DFT (PBE) gives a (100)-oriented surface of GeSe2 (#43) (slab thickness = 9.8 Å) an E_vac − E_CBM of 4.3 eV.

DFT (r2SCAN) gives a (110)-oriented surface of cubic BAs (#216) (slab thickness = 8.4 Å) an E_vac − E_CBM of 4.7 eV.

DFT (PBEsol) predicts that a (11-20)-oriented surface of CaAl2Si2 (#164) (slab thickness = 6.2 Å) has an E_surf of 1.1 J/m^2.

DFT (PBE) predicts that tin incorporated on the bismuth sublattice in YBi2O4Cl (#123) (1/8 substitution) has an a-axis lattice constant of 3.893 angstrom, a unit cell dimension c of 9.033 angstrom, a mean dopant–neighbour distance over the 4 closest atoms of 2.141 angstrom and a per-atom volume change ΔV/V0 of -0.690 %.

As measured, Ta2O5 (Amm2) has a band gap of 4.0 eV (powder, diffuse reflectance). WC gives Ta2O5 (#8) a theoretical VBM–CBM gap of 3.1 eV.

DFT (PBE) predicts that a (110)-oriented surface of zinc-blende HfC (slab thickness = 14.3 Å) has a ⟨dNN⟩ of 2.152 angstrom, an extent of the slab's atomic coordinates along the surface normal of 12.38 angstrom and a shortest interatomic distance d_min of 2.108 angstrom.

PET-OMat-S+D3(BJ) (machine-learned potential) predicts that a two-dimensional (2D) nanosheet of ε-GaTe (1L) has a formation energy from the elements of -0.2 eV atom⁻¹.

DFT (PBEsol) predicts that a (010)-oriented surface of NbW2Mo2 (#69) (slab thickness = 4.5 Å) has a ⟨dNN⟩ of 2.587 angstrom, an extent of the slab's atomic coordinates along the surface normal of 2.340 angstrom and a shortest interatomic distance d_min of 2.551 angstrom.

LDA+U gives Zr2TiSnO8 (#119) (remark: doubtful) a harmonic average of the effective mass of holes over crystal directions of 3.284 m_e.

PBE+D3(BJ) predicts that a sheet of tetragonal BiOI (P4/nmm) (1 layer) has an E_vac − E_CBM of 4.7 eV.

HSE06@PBE gives a neutral tin self-interstitial in CsRbPb2Sn2O7 (#143) (calculated in a cell of 26 atoms) a theoretical widest band gap in the vicinity of the Fermi level of 1.667 eV and a theoretical gap between the highest occupied and lowest unoccupied levels of 1.667 eV.

PBE+D3(BJ) gives a two-dimensional (2D) nanosheet of Ga2TeSe (#186) (3-layer stack) (remark: doubtful) an ionization potential of 4.5 eV.

DFT (PBEsol) predicts that the (11-20) surface of AlBNAs (R3m) (6.5 Å film) has an ionization potential of 5.0 eV.

revTPSS gives a two-dimensional (2D) nanosheet of Bi3SbS6 (remark: doubtful) an ionization potential of 6.2 eV.

DFT (r2SCAN) gives Ti2VMoSi8 (#21) a mean atomic volume of 13 Å³/atom.

CHGNet 0.3.0+D3(BJ) (machine-learned potential) predicts that a two-dimensional (2D) nanosheet of CdI2 (#166) (2-layer stack) has a cleavage energy Ecl of 0.2 J/m^2.

DFT (PBEsol) gives a (100)-oriented surface of orthorhombic YMnO3 (slab thickness = 8.4 Å) an E_surf of 1.1 J/m^2.

BLYP+D3 predicts that a two-dimensional (2D) nanosheet of Zn2PBr (#160) (2-layer stack) has a cleavage energy Ecl of 0.5 J/m^2.

When AlCu (C2/m) is measured, the volume is 14.03 Å³/atom (diffraction). PET-OMat-S (machine-learned potential) predicts that AlCu (Pmmn) has a mean atomic volume of 14 Å³/atom.

DFT (PBE) gives nitrogen incorporated on the oxygen sublattice (site 1 of 4) in Mg5ZnO6 (#10) (1/12 substitution) a largest single-site spin moment (m_max) of 0.463 μB.

PW91 gives nitrogen incorporated on the oxygen sublattice in hexagonal GeO2 (dopant: N, 16.7%) a net spin magnetisation per cell of 1 μB and a largest single-site spin moment (m_max) of 0.580 μB.

DFT (r2SCAN) predicts that nitrogen incorporated on the oxygen sublattice (site 1 of 4) in SnSiO4 (#4) (1/16 substitution) (remark: doubtful: it includes the strain energy of another functional's geometry) has an energy of substitution of 4.8 eV.

WC gives Cu3Ni (Pm-3m) a near-Fermi-level density of states (DOS, window half-width ≈ 0.2 eV) of 0.524 states/eV per atom.

DFT (r2SCAN) gives zinc incorporated on the gallium sublattice (3-fold site) in Ga3Al3N3As2P (#157) (1/9 substitution) an a-axis lattice constant of 6.132 angstrom, a unit cell dimension c of 5.935 angstrom, a mean dopant–neighbour distance over the 3 closest atoms of 2.250 angstrom and a per-atom volume change ΔV/V0 of -0.533 %.